Calculated properties

Task: estimate the r²SCAN+D3(BJ) result for W₂Mo₂S₅Se₃ (Cm).
Answer: calculated Eg (direct) 1.656 eV

Task: estimate the HSE06@PBE result for KCaCO₃F (P6̄m2).
Answer: calculated Eg (direct) 6.104 eV

Measurements on Al0.2In0.8P (P63mc) find a band gap of 1.8 eV (nanostructure, 300 K, broad cathodoluminescence peak assigned to the shell).
Q: What does PBE+D3 give for the (100) surface of In4AlP5 (Imm2) (4.1 Å film)?
A: The calculated Eg (direct) is 1.977 eV.

Task: estimate the HSE06@PBE result for a nanosheet of LaI₃ (lanthanum triiodide) (R3̄) (2L).
Answer: calculated Eg (direct) 5.021 eV

Task: estimate the WC result for the (100) surface of LaSi₂NbO₈ (I4̄m2) (t_film = 6.9 Å).
Answer: calculated Eg (direct) 2.479 eV

Task: estimate the HSE06@PBE result for a nanosheet of Mo₂S₃Se (Cm) (number of layers: 1).
Answer: calculated Eg (direct) 2.230 eV

In experiments on In0.5Ga0.5N (alloy, wurtzite, P63mc), the band gap is 1.75 eV (film, 295 K, optical absorption).
Q: What does HSE06@PBE give for the (11-20) surface of InGaN2 (R3m) (5.1 Å film)?
A: The calculated Eg (direct) is 1.509 eV.

Task: estimate the PBE0@PBE result for the (112̄0) surface of GaAlN₂ (P3m1) (t_film = 4.8 Å).
Answer: calculated Eg (direct) 3.466 eV

As measured, BN (hexagonal (layered), P63/mmc) has a smallest direct gap of 6.42 eV (film, 300 K, photocurrent excitation spectroscopy).
Task: estimate the non-SCC DFTB+LJ (tight binding) result for a sheet of BN (Fmm2) (1 layer).
Answer: calculated Eg (direct) 3.936 eV

Q: What does GLLB-SC give for the (100) surface of InBAsP (Pmn2₁) (t_film = 7.4 Å)?
A: The calculated Eg (direct) is 2.159 eV.

Q: What does HSE06@PBE give for SnGePCl (Pmn21)?
A: The calculated Eg (direct) is 1.641 eV.

Q: What does rev-vdW-DF2 give for the (010) surface of BaAg₂TiS₄ (I222) (t_film = 7.0 Å)?
A: The calculated Eg (direct) is 1.235 eV.

Q: What does HSE06 give for Al₂AsSb (P3m1)?
A: The calculated Eg (direct) is 1.013 eV.

Q: What does HSE03 give for a nanosheet of SnBiSbTe₄ (R3m) (number of layers: 1)?
A: The calculated Eg (direct) is 1.013 eV.

Q: What does HSE06@PBE give for Li3Al2GaO6 (C2/m)?
A: The calculated Eg (direct) is 7.389 eV.

Task: estimate the PBE result for In₃AlGa₂N₆ (P31m).
Answer: calculated Eg (direct) 0.476 eV